formula; space group; functional; volume [Å³/atom]; expt.
hexagonal NiSe; P63/mmc; PBEsol; 14.7; volume 15.51 Å³/atom (diffraction)